Calculated properties

In the lab, LuTl3 (Pm-3m) shows a volume of 24.94 Å³/atom (diffraction). Calculations on LuTl3 [Pm-3m] with PBEsol yield a volume of 25.0 Å³/atom.